DFT results

crystal, space group, case, method, remark, result, experiment
MoRu3Cu2, "P4/mmm, no. 123", -, HSE, -, density of states within about 0.2 eV of the Fermi level 1.029 states/eV per atom, -
Ga2AlBSb4, "P-42m, no. 111", -, SCAN, doubtful: the gap is so narrow that the bands may be crossed or inverted, theoretical band gap 0.10 eV, -
MgTl2O2, R-3m, -, rev-vdW-DF2, without LO-TO splitting, highest zone-center phonon frequency 467 cm-1, -
NaInTiF6, P312, -, HSE, without LO-TO splitting, highest zone-center phonon frequency 596 cm-1, -
Ti5Te, "Cmmm, no. 65", P = 12 GPa, GGA-PBEsol, -, lowest optical phonon at the zone centre (negative if imaginary) -77.13 cm⁻¹, -
SrGeF, "R-3m, no. 166", -, SevenNet-0+D3(BJ) (machine-learned potential), -, lowest optical phonon at the zone centre (negative if imaginary) 67.54 cm⁻¹, -
VW2, "I4/mmm, no. 139", "+4.5% shear, axes [001] and [110]", HSE, -, theoretical band gap 0.00 eV, -
BaAgI2Br, "C2, no. 5", -, GGA-PBEsol, -, mean electronic relative permittivity 4.475; long-wavelength refractive index (mean over directions) 2.115, -
Cu2InBTeSe3, "P1, no. 1", -, HSE, -, volume 22.1 Å³/atom, -
Hf3TaO, "Pm-3m, no. 221", -, GGA-PBEsol, -, formation energy -1.04 eV/atom, -
InSbS, "C2/m, no. 12", -, PET-OMat-S+D3(BJ) (machine-learned potential), -, volume 28.1 Å³/atom, -
ScSCl, "P-6m2, no. 187", -, HSE06+D3, -, volume 26.4 Å³/atom, -
GaAl2As3, "C2221, no. 20", -, GW (G0W0@PBE), -, theoretical band gap 1.82 eV, -
Rb2GaH5, "I4mm, no. 107", -, WC, -, theoretical band gap 1.50 eV, -
TaOCl2Br, "C2/m, no. 12", -, r2SCAN+D3(BJ), -, volume 24.1 Å³/atom, -
BaCdSn, P63/mmc, -, WC, -, density of states within about 0.2 eV of the Fermi level 0.136 states/eV per atom, -
Hf2Zr4TiVN4, "Imm2, no. 44", -, GGA-PBEsol, doubtful: the cell and its end members may not have kept one structure, energy of mixing from HfZr2TiN2 and HfZr2VN2 in the Amm2 structure 0.433 meV/atom, -
tetragonal scheelite BiVO4, I41/a, +1% uniaxial strain along [001], r²SCAN, -, "energy relative to the unstrained cell 0.488 meV/atom; uniaxial stress, positive in tension 1.227 GPa", -
TaTi3Mo4, "Pmmm, no. 47", -, HISS, doubtful: it relaxed to a cell whose proportions differ from the given one's by over 8%, density of states within about 0.2 eV of the Fermi level 0.925 states/eV per atom, -
Cu7Si, "Fm-3m, no. 225", uniaxially strained by -1% along [110], GFN1-xTB (tight binding), without LO-TO splitting, highest zone-center phonon frequency 172 cm-1, -
ErFe2Si2, "I4/mmm, no. 139", -1% equibiaxial strain in (001), WC, doubtful, density of states within about 0.2 eV of the Fermi level 4.124 states/eV per atom, -
zirconium(IV) molybdate, "Pmn21, no. 31", +0.8% equibiaxial strain in (001), B1WC, -, theoretical band gap 4.57 eV, -
LiLa2CuO2S2, "P-4m2, no. 115", "(100) plane strained biaxially by +1.6%, remaining dimensions unchanged", r²SCAN, -, static dielectric constant 21.6, -
Cs2NaIrCl6, "P-3m1, no. 164", -, GGA-PBEsol, -, static dielectric constant 5.9, -
silver selenogallate, "P42/m, no. 84", in the unit cell of AuGaSe2, DFT-LDA, -, theoretical band gap 1.58 eV, unstrained AgGaSe2 (I-42d): band gap = 1.83 eV
V5Mo2, "I4/mmm, no. 139", P = 2.5 GPa, TPSS, -, density of states within about 0.2 eV of the Fermi level 1.204 states/eV per atom, -
HfGeS, "P4/nmm, no. 129", -, DFT-LDA, -, volume 16.5 Å³/atom, volume = 17.25 Å³/atom (diffraction)
TlPbFCl2, "P21/m, no. 11", -, r2SCAN+rVV10, -, mean distance from the Pb site to its first shell of neighbours 2.181 Å, -
Cs2Rb2OIBr, "I4mm, no. 107", -, HSE, -, formation energy -1.48 eV/atom, -
Sc2InN3, "C2/m, no. 12", -, r²SCAN, -, volume 11.8 Å³/atom, -
Be2PN3, Cmc21, at 10 GPa, GGA-PBEsol, without LO-TO splitting, highest zone-center phonon frequency 1052 cm-1, -
Ca2NI, "P63/mmc, no. 194", +3% equibiaxial strain in (10-10), DFT-LDA, -, theoretical smallest direct gap 2.040 eV, -